When SnGeS2 [R-3m] is calculated with PET-MAD-S 1.6 (machine-learned potential), the K0 is 56 GPa.

We ran SCAN on tetragonal Co₃NiSi₈ [I4/mmm] (remark: doubtful) and found that its D(E) averaged from about 0.4 eV below to about 0.4 eV above EF is 0.237 states/eV per atom.

When MnP-type VS is calculated with DFT (PBE), the D(E) averaged from about 0.4 eV below to about 0.4 eV above EF is 0.886 states/eV per atom.

We ran PET-OMat-S+D3(BJ) (machine-learned potential) on rhombohedral LaBiFe₂O₆ [R3] (-1.5% biaxial strain in the (11-20) plane) and found that its volume per atom is 12.2 Å³/atom.

When monoclinic RhCoIr₂ [C2/m] is calculated with DFT (PBEsol) (remark: not the ground state), the volume per atom is 13.1 Å³/atom.

We ran DFT (PBE) on C15 ScAl2 [Fd-3m] (at 10 GPa) and found that its lowest zone-center optical phonon frequency (negative if imaginary) is 168.5 1/cm.

When C15 CaPt₂ [Fd3̄m] is calculated with PET-OMat-S (machine-learned potential), the K0 is 126 GPa.

We ran BLYP on wurtzite ZnO [P6₃mc] (+3% biaxial strain in the (0001) plane, other dimensions held) and found that its elastic strain energy is 17.40 meV/atom and its average of the two in-plane principal stresses (tension taken as positive) is 7.411 GPa.

When W0.5Mo0.5SSe (alloy, P63/mmc) is measured, the optical gap is 1.74 eV (nanostructure, UV-Vis absorbance). We ran optB88-vdW on hexagonal ordered W₀.₅Mo₀.₅SSe [P6̄m2] (at 4 GPa) and found that its calculated minimum vertical band gap is 0.619 eV.

We ran DFT (PBEsol) on an ultrathin sheet of ordered HfTe₀.₅Se₀.₅S (+0.5% biaxial strain in its plane) and found that its directional harmonic mean hole mass ⟨1/mh*⟩⁻¹ is 0.197 mₑ, its elastic strain energy is 0.360 meV/atom and its average in-plane stress (tensile positive) is 0.416 N/m.

We ran WC on monoclinic Sn₂GeC [Pm] and found that its volume per atom is 21.0 Å³/atom.

Experiment gives TiS (P63/mmc) a volume of 15.18 Å³/atom (diffraction). We ran LAK on TiS [P63/mmc] and found that its volume per atom is 15.3 Å³/atom.

We ran HSE06@PBE on orthorhombic ordered Sn₀.₅Ge₁.₅SiN₄ [Imm2] (+2% biaxial strain in the (001) plane, other dimensions held) and found that its calculated band-gap energy is 3.00 eV.

We ran DFT (PBE) on In2GaP3 [Imm2] (-0.8% uniaxial strain along [010]) and found that its directional harmonic mean hole mass ⟨1/mh*⟩⁻¹ is 0.165 mₑ.

When TiC (Fm-3m) is measured, the C44 is 177 GPa (single crystal), the Poisson's ratio is 0.19, the longitudinal speed of sound is 10.03 km/s (298 K), the transverse speed of sound is 6.1 km/s (ceramic, 96% dense, pulse-echo ultrasonic) and the Debye temperature is 923 K. When B1 TiC is calculated with DFT (PBEsol), the single-crystal elastic constant C44 is 174.3 GPa, the VRH Poisson's ratio is 0.213, the longitudinal sound velocity vl (polycrystalline) is 10.25 km s⁻¹, the polycrystalline transverse sound velocity is 6.188 km s⁻¹ and the Debye temperature ΘD from the average sound velocity is 947.7 K.

Experimentally, BaMoO3 (Pm-3m) has a formation enthalpy of -289 kcal/mol, or -2.506 eV/atom (298 K). When cubic perovskite BaMoO₃ [Pm3̄m] is calculated with DFT (PBEsol), the ΔEf is -2.56 eV atom⁻¹.

When Co4NiIrCu2 [P2/m] is calculated with PET-OMat-S (machine-learned potential), the Voigt–Reuss–Hill shear modulus is 83.66 GPa, the modulus of elasticity (Hill average) is 218.6 GPa, the VRH Poisson's ratio is 0.307, the longitudinal sound velocity vl (polycrystalline) is 5.249 km s⁻¹, the polycrystalline transverse sound velocity is 2.772 km s⁻¹ and the Debye temperature ΘD from the average sound velocity is 406.4 K.

We ran GFN1-xTB (tight binding) on monoclinic SnSi₄CGe₄ [Cm] (-0.8% biaxial strain in the (001) plane) and found that its D(E) averaged from about 0.2 eV below to about 0.2 eV above EF is 0.096 states/eV per atom.

We ran rSCAN on trigonal KAlSnO₄ [P31c] and found that its electron effective mass m* is 0.47 mₑ.

We ran DFT (PBEsol) on cubic RbPbBr3 [Pm-3m] and found that its K0 is 21 GPa.

We ran DFT (PBE) on an ultrathin sheet of ordered Cd₀.₅Mg₀.₅Cl₂ (+0.8% biaxial strain in its plane) and found that its electron affinity (EA) is 3.84 eV.

We ran HSE06@PBE on spinel ZnIn₂O₄ (+2.4% uniaxial strain along [001]) and found that its calculated minimum vertical band gap is 2.569 eV.

When tetragonal ordered AlP₀.₅As₀.₅ [P4̄m2] (+3.6% shear strain between [100] and [001]) is calculated with DFT (PBE), the ⟨dNN⟩ is 2.405 Å, the shortest center-to-vertex distance in the P coordination polyhedron is 2.387 Å and the longest P–X distance (X = first-shell neighbor) is 2.421 Å.

When unstrained Bi2Se3 (tetradymite, R-3m) is measured, the band gap is 0.27 eV (298 K). We ran mBJ on rhombohedral Bi₂Se₃ (+1.6% biaxial strain in the (0001) plane, other dimensions held) and found that its calculated band-gap energy is 0.63 eV.

When monoclinic Ga₆P₄SbAs [Cm] is calculated with DFT (PBE), the electron effective mass m* is 0.10 mₑ.

In the lab, SmCrO3 (Pnma) shows a = 3.812 Å (perovskite, cubic or pseudocubic perovskite cell, on the paper's own axes). We ran PBE+U on SmCrO3 [Pnma] and found that its cell parameter a is 5.627 Å, its b-axis lattice constant is 7.746 Å and its c is 5.405 Å.

In experiments on SnS2 (P-3m1), the highest zone-centre phonon is 339 cm⁻¹ (single crystal, room-temperature far-infrared reflectivity). When SnS2 [Fd-3m] is calculated with SevenNet-0 (machine-learned potential) (remark: without LO-TO splitting), the highest-frequency Γ mode without LO–TO splitting is 289 1/cm.

We ran DFT (PBEsol) on Mg5S4Se [Imm2] and found that its electron effective mass m* is 0.24 mₑ.

In the lab, Pb0.5Sr0.5TiO3 (alloy) shows an optical gap of 3.55 eV (film). We ran DFT (r2SCAN) on SrPbTi2O6 [I4mm] and found that its calculated band-gap energy is 2.35 eV.

As measured, MnNi2Sb (Fm-3m) has a volume of 13.50 Å³/atom (diffraction). When full-Heusler MnNi₂Sb is calculated with PET-OMat-S (machine-learned potential), the volume per atom is 13.8 Å³/atom.

When Co2PtNi9 [P4/mmm] is calculated with EAM (force field) (remark: without LO-TO splitting), the highest-frequency Γ mode without LO–TO splitting is 312 1/cm.

When monoclinic ordered Ga₀.₅Al₀.₅As [Cm] is calculated with DFT (r2SCAN), the volume per atom is 22.8 Å³/atom.